At the GFN1-xTB (tight binding) level, orthorhombic silicon carbide (space group Imm2, #44) shows a shear modulus (Hill average) of 66.63 GPa, a Young's modulus (Hill average) of 178.3 GPa, a Poisson's ratio (Hill average) of 0.338, a longitudinal speed of sound in a polycrystal of 9.698 km/s, a transverse speed of sound in a polycrystal of 4.798 km/s and an elastic Debye temperature of 710.4 K. Measurements on SiC (3C, F-43m) find a Debye temperature of 1200 K. Measurements on SiC (phase not stated) find a Young's modulus of 470 GPa (whisker), a Poisson's ratio of 0.17 (single crystal), a longitudinal speed of sound of 11.6 km/s and a transverse speed of sound of 7.74 km/s (ceramic, SiC-B grade, density 3.23 g/cm3). Measurements on SiC (α, P63mc) find a shear modulus of 177 GPa (ceramic, sintered).
According to DFT-PBEsol, a nanosheet of TiSTe (in-plane ε_xx = ε_yy = +3%) has a work function of 4.96 eV.
According to DFT-PBE, monoclinic Pt3Ni5Si8 (space group Cm, #8) has a calculated band gap of 0.00 eV.
According to HSEsol, monoclinic YLaSi2O7 (space group C2, #5) has a calculated smallest direct gap of 6.400 eV.
According to DFT-r2SCAN, Mg3CdO4 (space group Cm) (remark: doubtful: it includes the strain energy of another functional's geometry) has an energy of formation of -2.45 eV/atom.
At the LAK level, Pb4SnTe5 (space group I4/mmm) (remark: doubtful: it includes the strain energy of another functional's geometry) shows an energy of formation of -0.35 eV/atom.
According to PW91, hexagonal Zr2V (space group P-6m2, #187) has a density of states within about 0.2 eV of the Fermi level of 1.343 states/eV per atom.
At the MACE-MPA-0 (machine-learned potential) level, tetragonal MnFeNi2 (space group P4/mmm, #123) (remark: not the ground state) shows a lowest optical phonon at the zone centre (negative if imaginary) of 188.3 cm⁻¹.
At the DFT-PBE level, orthorhombic barium carbonate (space group Pnma, #62) shows a calculated smallest direct gap of 4.393 eV.
According to DFT-PBEsol, cubic barium titanate (space group Pm-3m, #221) has a volume of 12.5 Å³/atom. As measured, BaTiO3 (Pm-3m) has a volume of 12.87 Å³/atom (diffraction).
At the PET-OMAD-S (machine-learned potential) level, cubic Nb3Rh (space group Pm-3n, #223) ([110] axis strained uniaxially by +1.5%) shows a volume of 16.8 Å³/atom. When unstrained Nb3Rh (Pm-3n) is measured, the volume is 16.73 Å³/atom (diffraction).
According to PBE0@PBE, a nanosheet of HfSn2S5Se (in-plane ε_xx = ε_yy = +1.2%) has a calculated smallest direct gap of 2.547 eV.
At the DFT-PBEsol level, orthorhombic W2Cu3Co3 (space group Amm2, #38) shows a density of states within about 0.2 eV of the Fermi level of 0.877 states/eV per atom.
According to DFT-PBEsol, tetragonal GaGe (space group I-4m2, #119) has a volume of 18.3 Å³/atom.
According to HSE06@PBE, InGaAl2O6 (space group Cm) has a calculated smallest direct gap of 4.632 eV.
At the r²SCAN+rVV10 level, InB5As6 (space group Amm2) (remark: doubtful: it includes the strain energy of another functional's geometry) shows an energy of formation of 0.50 eV/atom.
At the PBE+U level, rhombohedral Ni2PbSn2O8 (space group R-3m, #166) shows a volume of 13.5 Å³/atom.
According to revPBE+D3, NaRb3H4 (space group C2) (remark: doubtful) has a hole mass (harmonic mean over directions) of 1.916 m_e.
According to PET-OMAD-S (machine-learned potential), HfNi2Si2 (space group I4/mmm) (+2.4% biaxial strain in the (001) plane, other dimensions held) has an energy relative to the unstrained cell of 15.90 meV/atom and a mean in-plane stress, positive in tension of 7.591 GPa.
According to DFT-PBEsol, hexagonal Na3Cl2Br (space group P-6m2, #187) (under biaxial strain of +3% in the (0001) plane, other dimensions fixed) has an energy relative to the unstrained cell of 6.967 meV/atom and a mean in-plane stress, positive in tension of 1.477 GPa.
At the HSE06@PBE level, monoclinic Cd10SSe9 (space group Cm, #8) shows a calculated smallest direct gap of 1.420 eV.
At the DFT-PBEsol level, rhombohedral Cu2Mg2CO (space group R3m, #160) shows a volume of 11.8 Å³/atom.
According to DFT-PBE, a nanosheet of W2S3Se (uniaxial strain of +3% parallel to the shortest primitive vector, no Poisson relaxation) (remark: doubtful) has an ionization energy of 5.35 eV.
At the rigid-ion Morse (force field) level, rock-salt magnesium oxide shows a bulk modulus of 169 GPa. Measurements on MgO (Fm-3m) find a bulk modulus of 162 GPa (300 K).